{"compound": "orthorhombic CaZrO3", "space_group": "Pnma", "method": "HSEsol", "lattice parameter a [Å]": 5.718, "lattice constant b [Å]": 7.942, "c [Å]": 5.532, "observed": "a = 4.02 Å (perovskite, on the paper's own axes)"}
{"compound": "WOCl4 (tungsten oxytetrachloride)", "space_group": "I4", "method": "vdW-DF3-opt2", "lattice parameter a [Å]": 8.397, "c [Å]": 3.883, "observed": "a = 8.463, c = 3.989 Å (tetragonal, X-ray powder diffraction)"}
{"compound": "Fe3Al2Si4", "space_group": "Cmcm", "method": "r²SCAN", "lattice parameter a [Å]": 3.622, "lattice constant b [Å]": 12.118, "c [Å]": 9.974, "observed": "a = 3.669, b = 12.385, c = 10.147 Å (293 K, diffraction, on the paper's own axes)"}
{"compound": "SrB6", "space_group": "Pm-3m", "method": "r²SCAN", "lattice parameter a [Å]": 4.189, "observed": "a = 4.199 Å (cubic)"}
{"compound": "Li2 Mo2 O11 Se2", "space_group": "Pmn2_1", "method": "PBE", "lattice parameter a [Å]": 8.417, "lattice constant b [Å]": 17.017, "c [Å]": 19.649}
{"compound": "HgSO4 (mercuric sulfate)", "space_group": "Pmn2_1", "method": "PBE+D3", "lattice parameter a [Å]": 6.616, "lattice constant b [Å]": 4.860, "c [Å]": 4.912, "observed": "a = 6.572, b = 4.778, c = 4.812 Å (diffraction, on the paper's own axes)"}
{"compound": "Na1 Sb1", "space_group": "P2_1/c", "method": "revPBE", "lattice parameter a [Å]": 6.910, "lattice constant b [Å]": 6.508, "c [Å]": 12.759, "angle between the a and c axes [deg]": 117.32, "observed": "a = 6.8, b = 6.34, c = 12.48 Å (experimental cell quoted from Crystal Structures 1, on the paper's own axes)"}
{"compound": "titanium tin carbide MAX phase", "method": "vdW-DF3-opt2", "lattice parameter a [Å]": 3.158, "c [Å]": 13.666, "observed": "a = 3.16, c = 13.68 Å"}